First-principles data

Q: What does r2SCAN give for SrHgS2O8 [R-3]?
A: The conduction-band effective mass is 0.90 m_e.

Task: estimate the LDA result for C4OS5 [Pc] (external pressure of 8 GPa).
Answer: conduction-band effective mass 1.27 m_e

Q: What does PBEsol give for LiAlSe2 [I-42d]?
A: The conduction-band effective mass is 0.40 m_e.

Q: What does HSE12s give for Ga3N2P [R32] (same cell size and shape as Ga3N2As)?
A: The conduction-band effective mass is 0.28 m_e.

Task: estimate the LDA result for Bi2S3 [P21/c].
Answer: conduction-band effective mass 0.14 m_e
In the lab, Bi2S3 (Pnma) shows an electron mass of 0.76 m_e (polycrystal, 3.4e+19 carriers per cm³, 295 K).

Q: What does r2SCAN+rVV10 give for ZrLa2MgO6 [R-3] (biaxially strained by +0.5% in the (0001) plane)?
A: The conduction-band effective mass is 2.00 m_e.

Q: What does HSE06 give for alpha-quartz GeO2 (-0.75% strain applied along the [1-100] axis)?
A: The conduction-band effective mass is 0.42 m_e.

Q: What does TASK give for C6H6O7 [P212121] (at 1 GPa) (remark: doubtful)?
A: The conduction-band effective mass is 7.04 m_e.